{"formula": "Cd2Hg3STe4", "sg": "Cm", "xc": "HISS+SOC", "atomic volume [A^3/atom]": 32}
{"formula": "MgIn2Se4 (magnesium indium selenide)", "sg": "I-42m, no. 121", "case": "+0.8% biaxial strain in the (110) plane", "xc": "r²SCAN", "atomic volume [A^3/atom]": 29}
{"formula": "α-PbO2-type germanium dioxide", "xc": "r²SCAN", "atomic volume [A^3/atom]": 9, "experiment": "GeO2 (P42/mnm): volume = 9.26 Å³/atom (diffraction)"}
{"formula": "CdMg6S7", "sg": "R3m, no. 160", "xc": "r²SCAN", "atomic volume [A^3/atom]": 23}
{"formula": "hexagonal diamond silicon", "xc": "PET-MAD-S 1.6 (machine-learned potential)", "atomic volume [A^3/atom]": 20, "experiment": "Si (Fd-3m): volume = 20.02 Å³/atom (298 K, diffraction)"}
{"formula": "InTi2W", "sg": "P4/mmm, no. 123", "xc": "vdW-DF3-opt2", "atomic volume [A^3/atom]": 17}
{"formula": "Be2Bi3SbSi2", "sg": "C2, no. 5", "xc": "TM", "atomic volume [A^3/atom]": 26}
{"formula": "Fe2Hf3Ni", "sg": "P4/mmm, no. 123", "xc": "r²SCAN", "atomic volume [A^3/atom]": 15}